DFT results

BaMnSbF (P4/nmm); r2SCAN meta-GGA; max. atomic moment: 4.19 μB; Js: 0.00 T; FM stabilisation energy against the most favourable competing order: -318 meV per magnetic atom [lab value: ordered moment 3.66 μB (for Mn, at 4 K, by neutron diffraction, on a powder)]
LaAc₃Ni (Pm3̄m); r2SCAN meta-GGA; max. atomic moment: 0.71 μB; Js: 0.00 T; absolute spin polarisation at the Fermi level: 0.0 %; FM stabilisation energy against the most favourable competing order: -97.6 meV per magnetic atom
Ti₂Sn (P6₃/mmc); r2SCAN+rVV10 (remark: the magnetic order is undecided); max. atomic moment: 0.08 μB; Js: 0.01 T; absolute spin polarisation at the Fermi level: 3 %; FM stabilisation energy against the most favourable competing order: 0.0 meV per magnetic atom
CaScOsH6 (F-43m); r2SCAN meta-GGA; max. atomic moment: 0.43 μB; Js: 0.12 T; absolute spin polarisation at the Fermi level: 68 %; FM stabilisation energy against the most favourable competing order: 29 meV per magnetic atom
Ca₃La₂Zn₄Te₃ (P3̄m1); r2SCAN meta-GGA; max. atomic moment: 0.14 μB; Js: 0.05 T; absolute spin polarisation at the Fermi level: 3 %; FM stabilisation energy against the most favourable competing order: 17 meV per magnetic atom
LaScSb (I4/mmm); r2SCAN meta-GGA; max. atomic moment: 0.66 μB; Js: 0.24 T; absolute spin polarisation at the Fermi level: 28 %; FM stabilisation energy against the most favourable competing order: 7 meV per magnetic atom
BaCo₂Ta₈Se₈ (P4₂/m); GGA-PBEsol (remark: the magnetic order is undecided); max. atomic moment: 0.07 μB; Js: 0.01 T; absolute spin polarisation at the Fermi level: 0.0 %; FM stabilisation energy against the most favourable competing order: 0.0 meV per magnetic atom
antiperovskite Mn3InN (Pm-3m); r2SCAN meta-GGA; max. atomic moment: 3.29 μB; Js: 0.59 T; absolute spin polarisation at the Fermi level: 12 %; FM stabilisation energy against the most favourable competing order: -99 meV per magnetic atom [lab value: saturation moment per atom 0.618 μB (perovskite, ferromagnetic, per Mn atom)]